Q: What does PBE+D3(BJ) give for NbWS3Se in P3m1, No. 156 ((0001)-plane biaxial strain: -2.4%)?
A: The lattice constant a is 3.177 Å, the unit-cell edge length c is 12.18 Å, the calculated density is 7.047 g/cm^3, the mean NN distance is 2.441 Å, the shortest center-to-vertex distance in the S coordination polyhedron is 2.401 Å and the maximum distance from S to its first-shell neighbors is 2.441 Å.

Task: estimate the PBEsol result for InSc2AlO6 in R3 (+0.5% biaxial strain in the (0001) plane) (remark: doubtful: it includes the strain energy of another functional's geometry).
Answer: elastic strain energy -1.798 meV atom⁻¹

Task: estimate the r²SCAN result for La2TaPO8 in Cm, No. 8.
Answer: calculated electronic band gap 2.90 eV

Task: estimate the PET-OMat-S (machine-learned potential) result for SmTe in P6_3/mmc, No. 194 (input structure: wurtzite (B4)).
Answer: average volume per atom 38.5 Å^3/atom

Q: What does r2SCAN+rVV10 give for ordered Hf0.4Zr0.6C in R-3m, No. 166?
A: The density of states within about 0.2 eV of the Fermi energy is 0.128 states/eV per atom.

Task: estimate the PBEsol result for MnFe2Co2 in Fmmm.
Answer: lattice constant a 2.757 Å, lattice constant b 3.978 Å, unit-cell edge length c 19.80 Å, calculated density 8.702 g/cm^3, mean NN distance 2.409 Å and shortest center-to-vertex distance in the Fe coordination polyhedron 2.409 Å

Q: What does r²SCAN give for InBAsSb in Pmm2, No. 25?
A: The formation energy per atom is 0.24 eV per atom.

Q: What does PBEsol give for Ga3Al5N3As5 in Cm (+1.5% biaxial strain in the (100) plane)?
A: The average volume per atom is 18.8 Å^3/atom.

Task: estimate the PBEsol result for VMoC2 in P4/mmm, No. 123.
Answer: density of states within about 0.2 eV of the Fermi energy 0.569 states/eV per atom and average electron speed at the Fermi level 5.326 10⁵ m/s

Task: estimate the HSE06@PBE result for HfSnO4 in R-3m, No. 166.
Answer: calculated minimum direct band gap 4.515 eV

Task: estimate the PBE result for AuMnV2O7 in C2, No. 5 (remark: doubtful).
Answer: largest local spin magnetic moment μ_spin 3.123 μB

Q: What does PBE give for ordered Ba0.5Sr0.5RuO3 in P4/mmm, No. 123 ((001)-plane biaxial strain: -1.5%)?
A: The lattice constant a is 3.950 Å, the unit-cell edge length c is 8.086 Å, the calculated density is 6.883 g/cm^3, the mean NN distance is 2.146 Å, the shortest center-to-vertex distance in the Sr coordination polyhedron is 2.770 Å and the maximum distance from Sr to its first-shell neighbors is 2.793 Å.

Q: What does r²SCAN give for L12 Fe3Ge?
A: The net spin moment is 1.90 μ_B/atom.
Measurements on it find a saturation moment per atom of 1.65 μB (cubic L1_2 (ε1), 0 K).

Q: What does LDA give for NbWS2Se2 in P3m1, No. 156 (remark: doubtful: it includes the strain energy of another functional's geometry)?
A: The formation energy per atom is -0.96 eV per atom.

Task: estimate the PBE result for ordered CdSe0.4Te0.6 in I-4m2, No. 119.
Answer: lattice constant a 4.574 Å, unit-cell edge length c 32.08 Å, calculated density 5.457 g/cm^3, mean NN distance 2.781 Å, shortest center-to-vertex distance in the Cd coordination polyhedron 2.712 Å and maximum distance from Cd to its first-shell neighbors 2.851 Å

Q: What does PBEsol give for CoCuAl in F-43m?
A: The formation energy per atom is 0.26 eV per atom.

Q: What does PBE give for a sheet of HfS2 (remark: without LO-TO splitting)?
A: The maximum zone-center phonon frequency (no LO-TO splitting) is 316 cm-1.

Task: estimate the SevenNet-0 (machine-learned potential) result for Ba2CuTeO6 in I4/mmm, No. 139.
Answer: modulus of rigidity (Hill average) 46.36 GPa, VRH Young's modulus 119.9 GPa, ν_H 0.293, aggregate compressional wave velocity V_P 4.920 km/s, aggregate shear-wave velocity V_S 2.661 km/s and θ_D from the mean sound velocity 364.7 K

Task: estimate the LDA result for Zr4CN3 in Cmmm (+1% uniaxial strain along [001]).
Answer: average volume per atom 11.8 Å^3/atom

Q: What does rev-vdW-DF2 give for CuSnO2 in P4mm, No. 99 (remark: doubtful)?
A: The density of states within about 0.2 eV of the Fermi energy is 0.407 states/eV per atom and the average electron speed at the Fermi level is 3.451 10⁵ m/s.

Task: estimate the LDA result for Ge4Se3S in Pm.
Answer: calculated electronic band gap 0.41 eV
In experiments on GeS0.25Se0.75 (alloy, Pnma), the band gap is 1.27 eV (nanostructure, diffuse reflectance).

Task: estimate the LDA result for KAlRu2O6 in Imm2 (+1% biaxial strain in the (001) plane).
Answer: calculated electronic band gap 0.00 eV

Task: estimate the WC result for Ca2TiPbO6 in Fm-3m.
Answer: effective mass of electrons 0.37 mₑ

Task: estimate the TPSS result for Rb12IClBr10 in C2/m (at 1.5 GPa).
Answer: calculated electronic band gap 4.30 eV